DFT results

[SevenNet-l3i5 (machine-learned potential)] trigonal Al2GaN3 (space group #164), biaxially strained by +2.4% in the (0001) plane: mean atomic volume = 9 Å3/atom
[r2SCAN+rVV10] GaAlAs2 (space group P4/mmm): calculated VBM–CBM gap = 0.0 eV
[GGA-PBE] orthorhombic BiFe2La2Zn3 (space group #63): largest single-site spin moment (m_max) = 2.260 μ_B
[GGA-PBEsol] cubic CaS4Sc2 (space group #227): m_e* = 0.61 m_0
[PET-OMat-S (machine-learned potential)] HfTa2Si6 (space group C222): bulk elastic modulus = 167 GPa
[PET-MAD-S 1.6 (machine-learned potential)] tetragonal CdPbS2 (space group #123): mean atomic volume = 22 Å3/atom
[DFT-LDA] tetragonal NiO (space group #129) (remark: doubtful): total magnetic moment per atom = 0.0 μB per atom
[r²SCAN] orthorhombic ordered Ba0.5Sr0.5ZrO3 (space group #44), at a pressure of 20 GPa (remark: doubtful): harmonic average of the effective mass of holes over crystal directions = 5.496 m_0
[RPBE] PtSe4Sn, 2D form: E_vac − E_CBM = 4.5 eV
[PET-OMat-S (machine-learned potential)] PdNi2 (space group P-3m1), +2% uniaxial strain along [0001], other dimensions held: strain energy = 4.907 meV/atom, applied uniaxial stress (σ > 0 for tension) = 6.125 GPa
[HSE06@PBE] stibiocolumbite (NbO4Sb), biaxially strained by +1% in the (001) plane: calculated VBM–CBM gap = 4.1 eV [experiment: unstrained NbO4Sb (Pna21): band gap = 3.1 eV (powder)]
[DFT-LDA] hexagonal MnTe (space group #194), -1% [11-20] uniaxial strain (remark: not the ground state): density of electronic states g(E) within roughly 0.2 eV on either side of the Fermi level = 1.271 states/eV per atom, Fermi velocity averaged over the Fermi surface = 2.711 10⁵ m/s, spin polarisation of the electronic states near the Fermi level = -48.27 %, largest single-site spin moment (m_max) = 3.144 μ_B [experiment: MnTe (P63/mmc): ordered moment = 4.62 μB (for Mn, at 2 K, by neutron diffraction, on a single crystal)]
[DFT-LDA] trigonal ordered Sn0.125Si0.375Ge0.5 (space group #156): mean atomic volume = 22 Å3/atom
[r²SCAN] trigonal ordered GaAs0.875P0.125 (space group #156) (remark: without LO-TO splitting): highest optical phonon frequency at Γ = 367 1/cm
[GGA-PBE] orthorhombic CoSiTi (space group #62): formation enthalpy = -0.8 eV atom⁻¹
[GGA-PBEsol] ZrTi5N6 (space group C2/m), +2% biaxial strain in the (001) plane, other dimensions held: density of electronic states g(E) within roughly 0.4 eV on either side of the Fermi level = 0.445 states/eV per atom
[r²SCAN] trigonal HfN3Zr2 (space group #164), +0.5% [11-20] uniaxial strain: average transverse strain = -0.102 %
[r²SCAN] Sr3Ru2CoO9 (space group P-1): largest single-site spin moment (m_max) = 2.770 μ_B
[r²SCAN] Ag4CuInSn2 (space group Pm): formation enthalpy = 0.1 eV atom⁻¹
[r²SCAN] hexagonal AsBeLi (space group #194): formation enthalpy = -0.6 eV atom⁻¹
[PBE+U] monoclinic CrIn2NiO6 (space group #14): formation enthalpy = -1.8 eV atom⁻¹
[GGA-PBEsol] rhombohedral CNNbZr (space group #160): cell length a = 3.186 Å, c-axis lattice parameter = 15.66 Å, crystal density = 7.604 g/cc, nearest-neighbor distance averaged over all atoms = 2.233 Å, minimum first-shell distance around Zr = 2.271 Å, longest Zr bond length in the first coordination shell = 2.295 Å
[GGA-PBEsol] orthorhombic BiInNi2 (space group #31), +3.6% [010] uniaxial strain: density of electronic states g(E) within roughly 0.2 eV on either side of the Fermi level = 0.616 states/eV per atom, strain energy = 4.013 meV/atom, applied uniaxial stress (σ > 0 for tension) = 2.154 GPa
[PBE0@PBE] MgZn3O4 (space group Pm): calculated minimum direct band gap = 3.850 eV [experiment: Mg0.25Zn0.75O (alloy, wurtzite, P63mc): band gap = 3.8 eV (film, 300 K, optical absorption)]